DFT results

According to mTASK, NaAlSe2 (P-3m1) has a directionally averaged hole effective mass (harmonic mean) of 0.645 m0.

According to rVV10, C9H4Cl3IO (P-1) (at 6 GPa) has a volume of 12 A^3/atom. Experimentally, C9H4Cl3IO (P-1) at ambient pressure has a volume of 15.76 Å³/atom (296 K, diffraction).